## MgCdSiGeO$_{6}$ in R3
SevenNet-0 (machine-learned potential) results
atomic volume: 10 Å^3/atom

## Fe3SeO6 in R3
GGA-PBEsol results
average DOS within approximately ±0.2 eV of the Fermi level: 0.996 states/eV per atom
spin polarization P close to the Fermi level: -18.81 %
largest local magnetic moment (spin contribution): 3.645 Bohr magnetons

## SrRuO$_{3}$ in I4/mcm, +3% uniaxial deformation along [110]
PET-OMat-S (machine-learned potential) results
atomic volume: 13 Å^3/atom
lab value: unstrained SrRuO3 (Pnma): volume 12.08 Å³/atom (diffraction)

## TaVSe$_{5}$ in I4mm
GGA-PBEsol results
atomic volume: 36 Å^3/atom

## RbScHf2O6 in Amm2, at 2.5 GPa
r²SCAN results
hole effective mass m$_{h}$* harmonically averaged over directions: 1.753 m0

## low quartz (SiO$_{2}$), -2% equibiaxial strain in (0001)
GGA-PBE results
strain energy: 2.925 meV per atom
average in-plane stress (tensile positive): -1.874 GPa

## GdSBr in P2$_{1}$/c
PBE+U results
largest local magnetic moment (spin contribution): 6.870 Bohr magnetons

## B4P2AsSb in Cm
PET-MAD-S 1.6 (machine-learned potential) results
Θ$_{D}$ (elastic): 703.0 K

## CaLaAg$_{4}$Ge$_{4}$ in C2/m, in the CaLaCu$_{4}$Ge$_{4}$ lattice
r²SCAN results
calculated VBM–CBM gap: 0.0 eV

## Sn3C3Si2 in P3m1
GGA-PBE results
density: 5.313 g/cm3
average nearest-neighbor distance: 2.116 angstrom
unit-cell parameter a: 3.361 angstrom
cell length c: 14.33 angstrom
⟨d$_{NN}$⟩ (C site, 4-fold coordination): 2.071 angstrom

## Co$_{2}$SnSi in Imm2, -2% equibiaxial strain in (100)
LDA results
average DOS within approximately ±0.4 eV of the Fermi level: 0.642 states/eV per atom

## Ge$_{4}$Si$_{3}$C in P3m1
r²SCAN results
unit-cell parameter a: 3.748 angstrom
cell length c: 12.42 angstrom
density: 4.252 g/cm3
average nearest-neighbor distance: 2.242 angstrom

## SrPbZr2O6 in Pmm2
GGA-PBE results
largest Pb–ligand distance in the first coordination shell: 2.543 angstrom

## HfCo2 in Fd-3m, -0.5% biaxial strain in the (001) plane
GGA-PBEsol results
atomic volume: 13 Å^3/atom
lab value: unstrained HfCo2 (Fd-3m): volume 13.68 Å³/atom (diffraction)

## Ta$_{2}$O$_{5}$ in Pmmn, -1% equibiaxial strain in (100)
GGA-PBE results
remark: doubtful: the cell's symmetry or starting geometry may have kept it from a lower structure
electron band mass: 0.42 m0

## Co3Pd3In2Bi2 in Pmm2, +1% biaxial strain in the (010) plane
GGA-PBEsol results
atomic volume: 18 Å^3/atom